First-principles data

compound	space group	theory	result	measured
monoclinic CuO7Y4	C2/m	HSE06 hybrid DFT	electronic dielectric constant 4.21; refraction index 2.05; double refraction 0.195; below-gap reflectance 0.119; αe 19.1 Å³ per formula unit	-
cubic praseodymium stannate	Fd-3m	HSE06 hybrid DFT	electronic dielectric constant 3.98; refraction index 1.99; double refraction 0.000; below-gap reflectance 0.110; αe 18.1 Å³ per formula unit	-
trigonal GeO6RuSr	P-31c	r²SCAN and HSE06	electronic dielectric constant 4.84; lattice contribution to the static dielectric constant 10.5; refraction index 2.20; double refraction 0.505; below-gap reflectance 0.141; αe 16.0 Å³ per formula unit	-
monoclinic IrSeSi	P21/c	HSE06 hybrid DFT	electronic dielectric constant 13.4; refraction index 3.66; double refraction 0.239; below-gap reflectance 0.326; αe 10.0 Å³ per formula unit	-
monoclinic CsMnF4·2H2O	C2/c	HSE06 hybrid DFT	electronic dielectric constant 2.16; refraction index 1.47; double refraction 0.052; below-gap reflectance 0.036; αe 10.3 Å³ per formula unit	-
hexagonal CaP2Sn2	P63/mmc	HSE06 hybrid DFT	electronic dielectric constant 8.91; refraction index 2.99; double refraction 0.604; below-gap reflectance 0.248; αe 24.8 Å³ per formula unit	-
CrTiSbO6	P42nm	HSE06 hybrid DFT	electronic dielectric constant 4.89; refraction index 2.21; double refraction 0.159; below-gap reflectance 0.142; αe 13.0 Å³ per formula unit	-
trigonal NiO6TeTi	P-31c	r²SCAN+U and HSE06	electronic dielectric constant 4.48; lattice contribution to the static dielectric constant 10.8; refraction index 2.12; double refraction 0.275; below-gap reflectance 0.128; αe 12.6 Å³ per formula unit	-
monoclinic CsF7Sb2	C2/c	HSE06 hybrid DFT	electronic dielectric constant 2.46; refraction index 1.57; double refraction 0.058; below-gap reflectance 0.049; αe 14.3 Å³ per formula unit	-
Ba2Sc2O5	C2/c	r2SCAN meta-GGA	electronic dielectric constant 3.70; lattice contribution to the static dielectric constant 12.7; refraction index 1.92; double refraction 0.075; below-gap reflectance 0.100; αe 17.9 Å³ per formula unit	-
beta-tricalcium dinitride	-	HSE06 hybrid DFT	electronic dielectric constant 5.51; refraction index 2.35; double refraction 0.210; below-gap reflectance 0.162; αe 13.0 Å³ per formula unit	-
cubic Br3CEu2LiN2	Fd-3m	HSE06 hybrid DFT	electronic dielectric constant 3.69; refraction index 1.92; double refraction 0.000; below-gap reflectance 0.099; αe 21.5 Å³ per formula unit	-
La4Ge3S12	R3c	HSE06 hybrid DFT	electronic dielectric constant 6.05; refraction index 2.46; double refraction 0.006; below-gap reflectance 0.178; αe 67.6 Å³ per formula unit	-
orthorhombic O7TaY3	Cmcm	HSE06 hybrid DFT	electronic dielectric constant 4.00; refraction index 2.00; double refraction 0.041; below-gap reflectance 0.111; αe 17.3 Å³ per formula unit	-
In2CrF6	P-1	r²SCAN+U and HSE06	electronic dielectric constant 2.80; lattice contribution to the static dielectric constant 5.75; refraction index 1.67; double refraction 0.186; below-gap reflectance 0.064; αe 12.3 Å³ per formula unit	-
tetragonal Ba4Sb4Ti	P42/nmc	r²SCAN and r²SCAN+rVV10	electronic dielectric constant 9.09; lattice contribution to the static dielectric constant 7.70; refraction index 3.01; double refraction 0.100; below-gap reflectance 0.252; αe 63.0 Å³ per formula unit	-
GdMoO4Br	P-1	r²SCAN and HSE06	electronic dielectric constant 3.64; lattice contribution to the static dielectric constant 6.79; refraction index 1.91; double refraction 0.119; below-gap reflectance 0.097; αe 14.1 Å³ per formula unit	-
monoclinic C8H8Br2CoN2S2	C2/c	r²SCAN+rVV10 and HSE06	electronic dielectric constant 3.63; lattice contribution to the static dielectric constant 1.19; refraction index 1.90; double refraction 0.478; below-gap reflectance 0.097; αe 33.0 Å³ per formula unit	-
monoclinic FMnO4S	C2/c	HSE06 hybrid DFT	electronic dielectric constant 3.24; refraction index 1.80; double refraction 0.346; below-gap reflectance 0.082; αe 8.44 Å³ per formula unit	-
rhombohedral NdRbTe2	R-3m	r²SCAN and r²SCAN+rVV10	electronic dielectric constant 5.95; lattice contribution to the static dielectric constant 6.52; refraction index 2.44; double refraction 0.399; below-gap reflectance 0.175; αe 23.1 Å³ per formula unit	-
orthorhombic FeLi3Na2O4	Pnnm	r²SCAN+U and HSE06	electronic dielectric constant 2.94; lattice contribution to the static dielectric constant 6.97; refraction index 1.71; double refraction 0.022; below-gap reflectance 0.069; αe 10.0 Å³ per formula unit	-
monoclinic BiLuO6Sr2	P21/c	HSE06 hybrid DFT	electronic dielectric constant 4.02; refraction index 2.00; double refraction 0.009; below-gap reflectance 0.112; αe 17.4 Å³ per formula unit	-
trigonal cadmium hexacyanoruthenate(II)	P-31m	HSE06 hybrid DFT	electronic dielectric constant 3.44; refraction index 1.85; double refraction 0.125; below-gap reflectance 0.090; αe 24.8 Å³ per formula unit	-
rhombohedral O24P6Sn3W	R3	r2SCAN meta-GGA	electronic dielectric constant 2.94; lattice contribution to the static dielectric constant 4.65; refraction index 1.72; double refraction 0.014; below-gap reflectance 0.069; αe 44.0 Å³ per formula unit	-
monoclinic calcium metavanadate	C2/m	HSE06 hybrid DFT	electronic dielectric constant 3.50; refraction index 1.87; double refraction 0.175; below-gap reflectance 0.092; αe 13.8 Å³ per formula unit	-
orthorhombic zinc silicon nitride	-	HSE06 hybrid DFT	electronic dielectric constant 4.61; refraction index 2.15; double refraction 0.036; below-gap reflectance 0.133; αe 5.36 Å³ per formula unit	ZnSiN2 (Pna21): refractive index = 2.179 (film, at 676.4 nm, in the basal plane, TE min guided mode, assumed to be n_x)
trigonal BaBi2Mg2	P-3m1	HSE06 hybrid DFT	electronic dielectric constant 10.6; refraction index 3.26; double refraction 0.017; below-gap reflectance 0.281; αe 30.8 Å³ per formula unit	-
monoclinic C4H8N2O6U	C2/c	HSE06 hybrid DFT	electronic dielectric constant 2.84; refraction index 1.69; double refraction 0.216; below-gap reflectance 0.065; αe 18.5 Å³ per formula unit	-
spinel Lu2MgS4	-	HSE06 hybrid DFT	electronic dielectric constant 4.82; refraction index 2.19; double refraction 0.000; below-gap reflectance 0.140; αe 21.9 Å³ per formula unit	-
orthorhombic manganese(II) selenate	Pnma	r²SCAN+U and HSE06	electronic dielectric constant 3.05; lattice contribution to the static dielectric constant 6.26; refraction index 1.75; double refraction 0.025; below-gap reflectance 0.074; αe 7.89 Å³ per formula unit	-
orthorhombic lanthanum aluminium oxide	Imma	r2SCAN meta-GGA	electronic dielectric constant 4.40; lattice contribution to the static dielectric constant 22.5; refraction index 2.10; double refraction 0.017; below-gap reflectance 0.126; αe 6.91 Å³ per formula unit	LaAlO3 (R-3c): refractive index = 2 (single crystal, at 611 nm); LaAlO3 (perovskite, R-3c): electronic permittivity = 4.51 (single crystal, FTIR reflectivity with factorized TO-LO fit)
monoclinic CuO6Se2Sr	C2/c	r²SCAN and HSE06	electronic dielectric constant 3.20; lattice contribution to the static dielectric constant 3.76; refraction index 1.79; double refraction 0.216; below-gap reflectance 0.080; αe 15.5 Å³ per formula unit	-